compound, symmetry, theory, result, experiment
Ag₂PbNpBr₈, "P1̄, triclinic", r2SCAN+U, average partial charge on silver by Bader partitioning 0.51 e; average partial charge on lead by Bader partitioning 1.22 e; average partial charge on neptunium by Bader partitioning 2.16 e; average partial charge on bromine by Bader partitioning -0.55 e, -
YPt₄Ag, "F4̄3m, cubic", r2SCAN meta-GGA, real part ε1 of the complex permittivity for 633 nm light -2.4; imaginary part of the dielectric function at 633 nm 19, -
Np₂O₅Cl₄, "P1̄, triclinic", r2SCAN+rVV10, ΔHf -2.1 eV per atom, -
Rh₂Pt₃, "I4/mmm, tetragonal", r2SCAN meta-GGA, free-carrier plasma energy without interband screening 6.70 eV; minimum unscreened plasma energy over polarizations 5.72 eV; Q_LSP (−ε′/ε″) at 633 nm 1.1; solar absorptance of an opaque sample 18 %; luminous transmittance of a 10 nm thick film 14 %; hyperbolic spectral bandwidth Δ(ħω) 0.00 eV, -
O3-NaRhO2, R-3m, HSE06 hybrid DFT, calculated direct band gap 3.34 eV; calculated band gap in the presence of spin-orbit coupling 3.22 eV, "band gap 1.8 eV (298 K, UV-vis diffuse reflectance)"
Ca₂Ni₃GaAs₄, "P4̄m2, tetragonal", r2SCAN meta-GGA, average partial charge on calcium by Bader partitioning 1.41 e; average partial charge on nickel by Bader partitioning -0.15 e; average partial charge on gallium by Bader partitioning 0.44 e; average partial charge on arsenic by Bader partitioning -0.70 e, -
WMo₆Cr, "P4/mmm, tetragonal", r2SCAN meta-GGA, local magnetic moment on W 0.13 Bohr magnetons; local magnetic moment on Cr 1.28 Bohr magnetons, -
KPbYBr₆, "P3̄1c, trigonal", HSE06 hybrid DFT, calculated energy band gap 5.0 eV, -
Ca₂Zn₂Si₃, "Cmcm, orthorhombic", r2SCAN meta-GGA, real part ε1 of the complex permittivity for 633 nm light 8.3; imaginary part of the dielectric function at 633 nm 17, -
Sc₄MgRh₃, "P4/mmm, tetragonal", r2SCAN meta-GGA, real part ε1 of the complex permittivity for 633 nm light -1.2; imaginary part of the dielectric function at 633 nm 9.1, -
Rb2RuBr4Cl2, C2/m, r2SCAN+rVV10, electron density-of-states effective mass 9.2 m0; effective DOS Nc (T = 300 K) 7e+20 cm^-3; separation between the lowest conduction band and the next one of the same spin 0.00 eV; valence-band hole effective mass 4.9 m0; DOS effective mass m*_DOS (holes) 9.0 m0; effective valence band density of states (300 K) 6.8e+20 cm^-3, -
FrK(ClO₄)₂, "R3̄m, rhombohedral", r2SCAN meta-GGA, energy above the hull (EAH) 22 meV atom⁻¹; density 3.60 g/cc; heat of formation with spin-orbit effects included -0.731 eV per atom, -